DFT results

| Compound | Symmetry | Case | observed | Functional | Remark | Result |
|---|---|---|---|---|---|---|
| Co2NiPt | Cmcm | (001) face | - | r²SCAN | - | work function Φ 5.04 eV |
| Th5AlSi2 | I4/mcm | - | - | r²SCAN | the magnetic order is undecided | total magnetic moment per atom 0.06 Bohr magnetons per atom |
| LiInSiS4 | Imma | - | - | r²SCAN+rVV10 | - | bulk elastic modulus 74 GPa |
| PtSnO4 | C2/m | - | - | r²SCAN | - | volume 14.1 Å³ per atom |
| PrB2C2 | P4/mbm | (101) face | - | r²SCAN | - | surface formation energy 1.76 J/m^2 |
| KTa(BO3)2 | R-3 | - | - | DD-r²SCANH with spin-orbit coupling | - | offset of the lowest direct gap above the band gap computed with DD-r²SCANH 0.00 eV |
| KCdSb | Pbca | temperature: 300 | KCdSb (P4/nmm): thermal conductivity = 0.82 W/(m K) (polycrystal, 300 K, less the electrons' part) | Boltzmann equation in PET-MAD, on a structure that the potential relaxed and DFT didn't | - | ratio of coherences' conductivity κ_C to total lattice thermal conductivity at 300 K (Boltzmann equation, machine-learned force field) 20.00 %; fractional four-phonon scattering rate Γ_4/Γ_tot of heat-carrying phonons at 300 K from the Boltzmann transport equation (BTE) using an ML interatomic potential 7.0 %; Λ_50 at 300 K (phonon BTE, MLIP) 15.3 nm; lattice thermal conductivity κ_a at 300 K (Boltzmann transport, ML potential) 0.83 W/(m·K); lattice contribution to the thermal conductivity along b at 300 K (Boltzmann transport, ML interatomic potential) 0.88 W/(m·K); κ_L along c at 300 K (MLIP-BTE) 0.69 W/(m·K) |
| LiSrPO4 | P31c | (10-11) surface | - | r²SCAN | - | surface formation energy 0.77 J/m^2 |
| BeTe | F-43m | - | - | r²SCAN | - | volume 22.6 Å³ per atom |
| InGa4AlN6 | Pmm2 | temperature: 300, bands: hse06, carriers: holes, doping: 19 | - | perturbation theory (r²SCAN) | - | clamped-ion permittivity ε_∞ used for AMSET transport calculations 5.6 |
| AgAlSe2 | P212121 | - | - | r²SCAN+rVV10 | - | total magnetic moment per atom 0.00 Bohr magnetons per atom |
| SrLaY3Ge3O13 | P63 | (0001) surface | - | r²SCAN | may be polar | surface formation energy 1.65 J/m^2 |